Task: estimate the r²SCAN result for orthorhombic Co3FeMn4 in Immm.
Answer: bulk modulus 150 GPa

Q: What does r²SCAN give for monoclinic Au5Ba8 in C2/m?
A: The bulk modulus is 18 GPa.

Q: What does r²SCAN give for Cs8Hg7CrH8F48 in Cm?
A: The bulk modulus is 17 GPa.

Task: estimate the r²SCAN result for orthorhombic Ca5SiO12P2 in P2_12_12_1.
Answer: bulk modulus 76 GPa

Q: What does r²SCAN+rVV10 give for HP-Bi2O3?
A: The bulk modulus is 52 GPa.
When it is measured, the bulk modulus is 32.8 GPa (equation of state from high-pressure diffraction).

Task: estimate the r²SCAN+rVV10 result for Ca2HgSe3 in Cc.
Answer: bulk modulus 40 GPa

Q: What does r²SCAN+rVV10 give for Ba4GeAs4 in P-43n?
A: The bulk modulus is 41 GPa.

Q: What does r²SCAN give for cubic SnPdLi2 in F-43m?
A: The bulk modulus is 72 GPa.